C2H10Co2F4N2O6P2 (C2/c): theory against experiment

Volume
- calculated, r2SCAN+rVV10: 9.64 Å³/atom
- measured: 9.87 Å³/atom (100 K, diffraction)